Within PBEsol, B2 TiNi is found to have a volume per atom of 13 A^3/atom. Experiment gives TiNi (P21/m) a volume of 13.64 Å³/atom (diffraction).

Within PBE+D3+U, ordered ZnSe0.5Te0.5 [P3m1] is found to have a volume per atom of 25 A^3/atom.

Ga3Sb2N [Cc] was studied in PBE, where its volume per atom equals 23 A^3/atom.

Li4NH [I41/a] was studied in r²SCAN, where its volume per atom equals 10 A^3/atom. As measured, it has a volume of 9.79 Å³/atom (293 K, diffraction).

Within r²SCAN, rock-salt CdO is found to have a volume per atom of 13 A^3/atom. When it is measured, the volume is 12.94 Å³/atom (diffraction).

Within PBE, Ba2ScTaO6 [Pmm2] is found to have a volume per atom of 14 A^3/atom.

ordered Si0.5Sn0.5 [P63mc] was studied in rev-vdW-DF2, where its volume per atom equals 28 A^3/atom.

Within PET-OMAD-S (machine-learned potential), ordered ZnS0.5Se0.5 [Cm] is found to have a volume per atom of 21 A^3/atom.

NbVW2Ge4Si4 [Pmmm] was studied in PBE, where its volume per atom equals 15 A^3/atom.

Within PBE, CdSnSSe [Pmm2] is found to have a volume per atom of 25 A^3/atom.

Ti4CP2 [P-62m] was studied in SevenNet-l3i5 (machine-learned potential), where its volume per atom equals 14 A^3/atom.

Within PBE, TiMoSe2 [P-3m1] is found to have a volume per atom of 17 A^3/atom.

ordered PdGe0.5Si0.5 [P21] (biaxially strained by +3% in the (100) plane) was studied in PBEsol, where its volume per atom equals 15 A^3/atom.

Within PBE, HfWTe8 [P422] (-0.75% biaxial strain in the (001) plane) is found to have a volume per atom of 30 A^3/atom.

VNbAs2Cl2 [P2/m] (biaxially strained by +2% in the (010) plane) was studied in PET-OMat-S (machine-learned potential), where its volume per atom equals 22 A^3/atom.

ordered AlTa0.5Nb0.5O4 [Cm] (biaxially strained by +1.2% in the (010) plane) was studied in SevenNet-l3i5 (machine-learned potential), where its volume per atom equals 12 A^3/atom.

Within PBEsol, ordered Hf0.5Zr0.5O2 [P-4m2] is found to have a volume per atom of 11 A^3/atom.

YFeAl [Amm2] was studied in PBE, where its volume per atom equals 18 A^3/atom.

Within PBEsol, Y2CoAl8 [P4/mmm] is found to have a volume per atom of 18 A^3/atom.

Within SevenNet-l3i5+D3(BJ) (machine-learned potential), Se5Te [C2] is found to have a volume per atom of 26 A^3/atom.

In [R-3m] was studied in PBEsol, where its volume per atom equals 26 A^3/atom. In experiments on In (I4/mmm), the volume is 26.14 Å³/atom (diffraction).

TiHfCN [P4/mmm] (biaxially strained by +1% in the (001) plane) was studied in MS2, where its volume per atom equals 11 A^3/atom.

Within PET-OMat-S (machine-learned potential), Ga3Al3As5Sb [P3m1] is found to have a volume per atom of 25 A^3/atom.

Within PBE, Pt3Cd3Sn2 [Pm] ([001] axis strained uniaxially by +3%) is found to have a volume per atom of 21 A^3/atom.

YCd3 [Fm-3m] (under 1 GPa) was studied in PET-OMat-S (machine-learned potential), where its volume per atom equals 23 A^3/atom. In the lab, YCd3 (Fm-3m) at ambient pressure shows a volume of 25.45 Å³/atom (diffraction).

LuNi2C [P6222] was studied in PBE, where its volume per atom equals 13 A^3/atom.

Within PBE, VFeNiSi [I-4m2] is found to have a volume per atom of 11 A^3/atom.

Within r²SCAN, beta′-MoO3 [P21/c] is found to have a volume per atom of 13 A^3/atom. Experimentally, MoO3 (P21/c) has a volume of 13.18 Å³/atom (diffraction).

Ba2TiSnO6 [P4/mmm] (biaxially strained by -2% in the (110) plane) was studied in r²SCAN, where its volume per atom equals 13 A^3/atom.

ordered SrHf0.5Zr0.5O3 [Pmma] was studied in MACE-MPA-0 (machine-learned potential), where its volume per atom equals 14 A^3/atom.

corundum (Al2O3) (under 10 GPa) was studied in SevenNet-0 (machine-learned potential), where its volume per atom equals 8 A^3/atom. In the lab, Al2O3 (R-3c) at ambient pressure shows a volume of 8.47 Å³/atom (diffraction).

Li3LaPAs [P3m1] was studied in PBE, where its volume per atom equals 19 A^3/atom.